Computed values

HSEsol predicts that BeGeSb2 (I-42d) has a calculated direct band gap of 0.894 eV. DFT (PBEsol) predicts that chalcostibite CuSbS2 (Pnma) (-2.4% biaxial strain in the (001) plane) has a calculated direct band gap of 1.084 eV. When unstrained CuSbS2 (orthorhombic chalcostibite, Pnma) is measured, the smallest direct gap is 1.41 eV (powder, UV-VIS-NIR diffuse reflectance). WC predicts that SiC (P3m1) (+3% biaxial strain in the (11-20) plane) has a calculated direct band gap of 2.554 eV. In the lab, unstrained SiC (3C, F-43m) shows a smallest direct gap of 6.0 eV (298 K). HSE06 hybrid DFT gives Cd2Zn3S2Se3 (Imm2) (+0.5% biaxial strain in the (001) plane) a calculated direct band gap of 2.027 eV. HSE06 hybrid DFT predicts that BeHF (I212121) (-3% biaxial strain in the (100) plane) has a calculated direct band gap of 8.151 eV. r2SCAN meta-GGA gives ordered Mg0.6Cd0.4O (R-3m) (on the lattice of Mg3Zn2O5) a calculated direct band gap of 3.159 eV. DFT-LDA gives KNaSe (potassium sodium selenide) (P4/nmm) a calculated direct band gap of 2.102 eV. mBEEF gives GeH3Cl (Cmc21) a calculated direct band gap of 5.634 eV.